Simulation summary

rhombohedral AuFeSe2(11-20) (R3m), 4.1 Å film | DFT (PBE) | mean distance to the nearest neighbour: 2.427 Å | distance between the film's outermost nuclei: 2.230 Å | shortest distance between two atoms: 2.404 Å
cubic Fe3Cu (Pm-3m) | EAM (force field) | transverse speed of sound in a polycrystal: 2.029 km/s | elastic Debye temperature: 297.2 K
monoclinic Bi2Sb4Se6Te3 (C2/m) | PET-OMat-S+D3(BJ) (machine-learned potential) | bulk modulus: 36 GPa
rhombohedral Zr5Al2C3 (R-3m), substitutional tin impurity at the aluminum site, 16.7% Sn | DFT (PBEsol) | lattice constant a: 3.308 Å | lattice constant c: 51.48 Å | mean distance from the doped site to its 12 nearest neighbours: 3.186 Å | change in volume per atom: 0.412 %
rock-salt ZrN (Fm-3m), Nb substituting for Zr, 1 in 16 | DFT (PBE) (remark: doubtful: the k-mesh, or the interpolation on it, may be too coarse) | density of states within about 0.4 eV of the Fermi level: 0.305 states/eV per atom
rhombohedral CdZnSSe(11-20) (R3m), 8.1 Å film | PET-OMAD-S+D3(BJ) (machine-learned potential) | surface energy: 0.64 J/m²
monoclinic Bi2Sb2Se3Te3(010) (Cm), 6.3 Å film | PBE+D3 | ionization energy: 4.84 eV
HfZr3 (P63/mmc), (0001) surface, 10.2 Å film | DFT (PBE) (remark: doubtful: it includes the strain energy of another functional's geometry) | surface energy: 1.71 J/m²
I-Cu2WS4, free-standing 2D crystal, 1 layer | PBE+D3(BJ) | cleavage energy: 0.41 J/m²
hexagonal InCuGa2O4 (P-6m2), substitutional arsenic impurity at the oxygen site (next to 3 Ga and 1 In), 25% As | DFT (PBEsol) | lattice constant a: 3.032 Å | lattice constant c: 14.19 Å | mean distance from the doped site to its 4 nearest neighbours: 2.761 Å | change in volume per atom: 19.51 %
hexagonal LiIO3(10-10), 4.7 Å film | WC | ionization energy: 6.34 eV
trigonal Hg2SSe (P3m1) | DFT (PBEsol) | volume: 27.3 Å³ per atom
Ni5Ag2 (C2/m), (100) surface, 5.1 Å film | DFT (PBE) | magnetic moment: 0.44 μB per atom
cubic Cs2PdF6 (Fm-3m) | PET-OMat-S (machine-learned potential) | volume: 21.8 Å³ per atom; vs measured: volume = 20.25 Å³/atom (diffraction)
trigonal Cu2GaAlO4 (P-3m1), neutral gallium vacancy, 32-atom cell | WC | net spin moment of the cell: 3 μB | largest spin moment on one atom: 0.197 μB
rock-salt YbTe(001), 12.5 Å film | r2SCAN+D4 (remark: 4f levels left out) | ionization energy: 4.98 eV
TiSnS4, thin film exposing the (110) face, about 8 Å thick (on the ordered crystal's own axes), with Te for the outermost S | DFT-LDA | ionization energy: 5.77 eV
Cu2Sb-type Fe2As(100), 3.7 Å film | DFT (PBE) | surface energy: 1.10 J/m²
rhombohedral GaBAs2 (R3m), neutral gallium on the arsenic site (next to 1 B), 28-atom cell | PBE+D3(BJ) | net spin moment of the cell: 0.001 μB | largest spin moment on one atom: 0.000 μB
orthorhombic InAl2P3(010) (Imm2), 5.9 Å film | PBE+D3(BJ) | ionization energy: 5.63 eV
Sn3PbSe4 (Pm-3m) | DFT-LDA | longitudinal speed of sound in a polycrystal: 3.874 km/s | transverse speed of sound in a polycrystal: 2.152 km/s | elastic Debye temperature: 241.2 K
trigonal HgCdSe2(11-20) (P3m1), 6.6 Å film | HSEsol | ionization energy: 6.33 eV
rutile TiO2 (P42/mnm), (001) surface, 7.4 Å film | Buckingham (force field) | surface energy: 2.44 J/m²; vs measured: TiO2 (rutile, P42/mnm): mean surface energy = 2.2 J/m² (calorimetry)
trigonal ScInN2 (P3m1), neutral scandium vacancy, under -2% of biaxial strain in the (0001) plane, 36-atom cell, from the pure elements | DFT (PBEsol) | formation energy: 10.35 eV
Ta3Sb (Pm-3n), neutral Ta vacancy, 32-atom cell, Sb-rich | SevenNet-l3i5 (machine-learned potential) | formation energy: 0.83 eV
cubic NaTh3 (Pm-3m) | r2SCAN meta-GGA | density: 9.354 g/cm³ | mean distance to the nearest neighbour: 3.560 Å | mean distance from Th to its 12 nearest neighbours: 3.560 Å | mean distance from Na to its 12 nearest neighbours: 3.560 Å
D022 TaAl3(100), 9.7 Å film | DFT (PBE) | mean distance to the nearest neighbour: 2.716 Å | distance between the film's outermost nuclei: 7.771 Å | shortest distance between two atoms: 2.660 Å
orthorhombic Cd3F2Br2Cl2 (Fmmm) | optB88-vdW (remark: doubtful) | hole mass (harmonic mean over directions): 2.657 m_e
tetragonal YSc2InN4(100) (I4/mmm), 9.3 Å film | DFT (PBEsol) | surface energy: 1.02 J/m²
zinc-blende GaN (F-43m), Si substituting for Ga, 1 in 16 | PET-OMat-S (machine-learned potential) | substitution energy: -1.14 eV
TiTaW2 (Cmm2), (010) surface, 4.5 Å film | r2SCAN meta-GGA | density of states within about 0.2 eV of the Fermi level: 1.097 states/eV per atom
cubic W3Ni (Pm-3m) | optB88-vdW | density of states within about 0.2 eV of the Fermi level: 0.800 states/eV per atom | mean Fermi velocity: 4.985 10⁵ m/s